According to HSE, CsSeO4 in P-1 has a calculated direct band gap of 5.854 eV, a modulus of rigidity (Hill average) of 5.61 GPa, a Young's modulus E in the Hill approximation of 14.47 GPa, a ν_H of 0.289, a polycrystalline longitudinal sound velocity of 2.324 km s⁻¹ and a polycrystalline shear wave velocity of 1.265 km s⁻¹. According to AM05, GaIr2Zn in Fm-3m has an atomic volume of 13.5 Å³ per atom. According to rigid-ion Morse (force field), Ni2SiO4 in Fd-3m (-0.8% biaxial strain in the (110) plane) (remark: without LO-TO splitting) has a maximum zone-center phonon frequency (no LO-TO splitting) of 903 cm^-1. In experiments on unstrained Ni2SiO4 (Fd-3m), the highest zone-centre phonon is 848 cm⁻¹ (Raman). At the B1WC level, B2CdGeO6 in R-3 shows a calculated bandgap energy of 5.13 eV. At the PBEsol+SOC level, GaRu2Sc in Fm-3m (fixed ScCu2Ga cell) shows a N(E) within ~0.2 eV of E_F of 1.141 states/eV per atom and a Fermi-surface average of v_F of 3.317 10⁵ m/s. According to GGA-PBEsol, HfRh2Zn in Pmmm has a K_0 of 198 GPa. According to WC, CdCo2P2 in I4/mmm (biaxial ε_∥ = +0.75%, (100) plane) has a N(E) within ~0.2 eV of E_F of 0.629 states/eV per atom. At the GGA-PBEsol level, NiY in Pm-3m (remark: doubtful: two programs disagree under PBEsol) shows an electron-phonon mass enhancement parameter λ of 0.303. According to GGA-PBEsol, AgRbSe in P6_3/mmc has an atomic volume of 28.7 Å³ per atom. According to SCAN, Nb2V3Fe in R-3m (+3% biaxial strain in the (0001) plane) has a N(E) within ~0.2 eV of E_F of 0.792 states/eV per atom. At the vdW-DF2 level, B2MgO6Si in R-3 (remark: doubtful: it includes the strain energy of another functional's geometry) shows an E_f of -2.74 eV atom⁻¹. According to PET-OMat-S (machine-learned potential), Cs2NaSe2TaTe2 in C2 has a polycrystalline shear wave velocity of 0.889 km s⁻¹ and a θ_D from elastic constants of 86.11 K. According to HSE, CrNTi2 in R-3m has a magnetic moment of 1.06 Bohr magnetons per atom. According to vdW-DF3-opt2, AgBr4Cu2K in I222 has an E_f of -0.81 eV atom⁻¹. At the GGA-PBEsol level, Hf5Se12Sn in F222 shows a mass per unit volume of 7.190 g/cc, a mean nearest-neighbor separation of 2.652 angstrom, a lattice parameter a of 7.531 angstrom, a cell length b of 10.73 angstrom, a unit cell dimension c of 22.39 angstrom and an average distance between Sn and its 4 nearest neighbours of 2.705 angstrom. At the TM level, HfPt2Si2 in I4/mmm shows a N(E) within ~0.2 eV of E_F of 0.570 states/eV per atom. At the EAM (force field) level, Co9Ta2Ti in P-3m1 (ε_biax = +3% in the (0001) plane, all other strains zero) (remark: without LO-TO splitting) shows a maximum zone-center phonon frequency (no LO-TO splitting) of 299 cm^-1. According to HSE, CaMgGe in P63/mmc (on the lattice of CaZnGe) (remark: doubtful) has a calculated direct band gap of 0.565 eV. According to GGA-PBEsol, CaGeP2 in I-42d has an atomic volume of 22.3 Å³ per atom. At the MVS level, Ba2CaGeTe4 in P2/m (fixed Ba2CaSnTe4 cell) shows a calculated bandgap energy of 2.33 eV. At the GGA-PBEsol level, Ba5S2Se4Sr in C2/m (remark: doubtful) shows a conduction-band effective mass of 0.41 mₑ. At the GGA-PBEsol level, AgMgSr2 in P4mm shows a K_0 of 24 GPa. According to PET-OMAD-S+D3(BJ) (machine-learned potential), wurtzite OZn in P6_3mc (uniaxial [1-100] strain of +1%) has an atomic volume of 11.6 Å³ per atom. Measurements on unstrained OZn (P63mc) find a volume of 11.90 Å³/atom (298 K, diffraction). At the rMS-RPBEl level, AgGaHf2 in Fm-3m shows a calculated bandgap energy of 0.00 eV.